Simulation summary

[r2SCAN] rutile-type O₂Ru: V/N = 10 A^3/atom [experiment: volume 10.45 Å³/atom (diffraction)]
[AM05] ordered CsPbCl₂.₅Br₀.₅ (Amm2): V/N = 37 A^3/atom
[r2SCAN] Co-Ir-Zn compound Co₂IrZn (P4/mmm): V/N = 13 A^3/atom
[r2SCAN] TiNb2Al9 (Fmmm), at 7.5 GPa: V/N = 15 A^3/atom
[SCAN+rVV10] K₂CaCdSb₂ (potassium calcium cadmium antimonide) (P4̄m2): V/N = 34 A^3/atom
[SevenNet-0 (machine-learned potential)] Ag-La-Sn compound AgLaSn (I4/mmm): V/N = 28 A^3/atom
[r2SCAN] Ti₆AlSi (titanium aluminum silicide) (P6̄m2): V/N = 16 A^3/atom
[PBEsol] LiCu₂BiS₄ (lithium copper bismuth sulfide) (I4̄2m), -1.5% biaxial strain in the (001) plane: V/N = 20 A^3/atom
[PBEsol] WP (I41md): V/N = 14 A^3/atom [experiment: WP (Pnma): volume 14.39 Å³/atom (diffraction)]
[r2SCAN+SOC] Bi2Sn3As6 (R3m): V/N = 25 A^3/atom
[TM] LaAuO2 (R-3m), at 8 GPa: V/N = 18 A^3/atom
[r2SCAN] C₃Cd₂MgN₆ (C2/m): V/N = 12 A^3/atom
[PET-OMat-S (machine-learned potential)] Ce₂N₂S (P3̄m1): V/N = 18 A^3/atom
[GFN1-xTB (tight binding)] ordered In₀.₅Al₀.₅P₀.₅As₀.₅ (P3m1), at 3 GPa: V/N = 23 A^3/atom
[PET-OMAD-S (machine-learned potential)] C₂Mo₃Sn₂Ti (P3m1): V/N = 14 A^3/atom
[N12] CsZnAgSe2 (Cmme): V/N = 29 A^3/atom
[HISS] Ge₂MoSb₂Zr (P4mm): V/N = 19 A^3/atom
[r2SCAN] InO₆SbSr₂ (C2/m): V/N = 13 A^3/atom
[PBEsol] LiCuIn₂Se₄ (lithium copper indium selenide) (I4̄2m): V/N = 25 A^3/atom
[N12] Zr₂CuGe (zirconium copper germanide) (P4/mmm): V/N = 17 A^3/atom
[LDA] ordered Ga₀.₂Al₀.₈N (I4̄), at 10 GPa: V/N = 10 A^3/atom
[SevenNet-0 (machine-learned potential)] ZrMnCoGe (zirconium manganese cobalt germanide) (F4̄3m), +3% biaxial strain in the (001) plane: V/N = 14 A^3/atom
[r2SCAN] CGe₂Pt₃Ti₃ (I4̄m2): V/N = 16 A^3/atom
[MACE-MPA-0 (machine-learned potential)] PdCuAsSe (P4/nmm): V/N = 23 A^3/atom